DFT results

## rhombohedral NbAu3Se3Te in No. 160
PET-OMat-S+D3(BJ) (machine-learned potential) results
lowest optical phonon at the zone centre (negative if imaginary): 30.06 cm⁻¹

## trigonal HfCu2P2 in No. 164
DFT-PBEsol results
density of states within about 0.2 eV of the Fermi level: 0.131 states/eV per atom

## hexagonal NiTaGe in No. 189
DFT (LDA) results
volume: 13.6 Å³ per atom

## InN in P42/mnm
DFT-PBEsol results
bulk modulus: 125 GPa
experimental value: InN (wurtzite, P63mc): bulk modulus = 125.5 GPa (fitted with unusually high pressure derivative 12.7, angle-dispersive X-ray diffraction)

## MgPbMn2Te4 in R3m
DFT-r2SCAN results
remark: not the ground state
energy of formation: -0.60 eV per atom

## YInTa2O8 in P2, on the lattice of LaYTa2O8
DFT-PBEsol results
computed band gap: 3.10 eV

## monoclinic Sc2Y3SiTe5 in No. 12, biaxial ε_∥ = -1.6%, (010) plane
PET-OMat-S (machine-learned potential) results
energy relative to the unstrained cell: 6.314 meV/atom
mean in-plane stress, positive in tension: -2.218 GPa

## hexagonal Al3Cu2CoSc3 in No. 189
MS-B86bl results
density of states within about 0.2 eV of the Fermi level: 0.882 states/eV per atom

## monoclinic C4H10Se in No. 4, under 4 GPa pressure
optB88-vdW results
mean electron mass: 1.01 electron masses

## rhombohedral Al2NP in No. 160, under 4 GPa pressure
DFT-HSE06 results
computed smallest direct gap: 0.329 eV

## Hf4Pt4Zn3Cd in P-1, +1.2% biaxial strain in the (010) plane
DFT-r2SCAN results
density of states within about 0.4 eV of the Fermi level: 0.385 states/eV per atom
energy relative to the unstrained cell: 4.283 meV/atom
mean in-plane stress, positive in tension: 3.353 GPa

## orthorhombic Al3Ru4W in No. 65
DFT-r2SCAN results
volume: 13.7 Å³ per atom

## monoclinic Co3PdSiGe3 in No. 8, -2.4% (100) biaxial strain, out-of-plane dimension fixed
DFT-HSE06 results
density of states within about 0.2 eV of the Fermi level: 0.245 states/eV per atom
energy relative to the unstrained cell: 19.53 meV/atom
mean in-plane stress, positive in tension: -10.53 GPa

## wurtzite HgS in P63mc
Stillinger-Weber (force field) results
volume: 25.1 Å³ per atom
experimental value: HgS (F-43m): volume = 25.05 Å³/atom (diffraction)

## monoclinic Nb2FeS6 in No. 8, uniaxially strained by -0.8% along [010]
DSH results
computed smallest direct gap: 2.010 eV

## SnSiC2 in Pmm2
vdW-DF results
density of states within about 0.2 eV of the Fermi level: 0.314 states/eV per atom
mean Fermi velocity: 6.226 10⁵ m/s

## cubic CoNi2Ge in No. 216
SevenNet-0 (machine-learned potential) results
energy of formation: -0.20 eV per atom

## tetragonal Na4TeO5 in No. 79
HSE06+BSE results
binding energy of the lowest direct exciton: 2.011 eV
energy of the lowest bright exciton: 2.856 eV

## InAl2B5N8 in P3m1, on the lattice of GaAl2B5N8
r2SCAN+D3(BJ) results
mean distance to the nearest neighbour: 1.669 Å
mean distance from the In site to its 3 nearest neighbours: 2.169 Å

## BaCa5O6 in C2/m
DFT-HSE06 results
computed band gap: 4.82 eV

## Ge2S3H2 in R-3, -1.5% biaxial strain in the (0001) plane
r2SCAN+D3(BJ) results
energy relative to the unstrained cell: 0.710 meV/atom
mean in-plane stress, positive in tension: -0.299 GPa

## tetragonal RuCaO4 in No. 88
SevenNet-0 (machine-learned potential) results
remark: not the ground state
bulk modulus: 78 GPa

## monoclinic CdLi2SiS2Se2 in No. 9
DFT-HSE06 results
computed band gap: 3.07 eV

## tetragonal Pb2Pd2Nd in No. 139
DFT-r2SCAN results
remark: not the ground state; doubtful
energy of formation: -0.53 eV per atom

## Cu2SnTe3 in Imm2, +1.5% biaxial strain in the (010) plane
HISS results
remark: doubtful
computed smallest direct gap: 0.568 eV

## CrO in P42/mmc, -0.8% biaxial strain in the (001) plane
WC results
largest spin moment on one atom: 2.951 μB

## cubic TaZr3C4 in No. 221
DFT-PBEsol results
Poisson's ratio (Hill average): 0.207
longitudinal speed of sound in a polycrystal: 7.778 km/s
transverse speed of sound in a polycrystal: 4.726 km/s
elastic Debye temperature: 675.2 K

## orthorhombic AlTi2Ru6Nb3 in No. 71
MACE-MPA-0 (machine-learned potential) results
volume: 15.1 Å³ per atom

## VPt2SSe5 in P3m1, spins ferromagnetic
mBEEF results
net moment: 0.14 μB per atom

## TiSnS2Se2 in Cm, -2.4% uniaxial strain along [010]
HSE06+D3(BJ) results
density of states within about 0.2 eV of the Fermi level: 0.133 states/eV per atom
energy relative to the unstrained cell: 4.799 meV/atom
uniaxial stress, positive in tension: -2.702 GPa

## gray As, under 1 GPa pressure
r2SCAN+D3(BJ) results
density of states within about 0.2 eV of the Fermi level: 0.059 states/eV per atom

## orthorhombic NbPb2AlO6 in No. 38
DFT-PBEsol results
hole mass (harmonic mean over directions): 0.457 m_e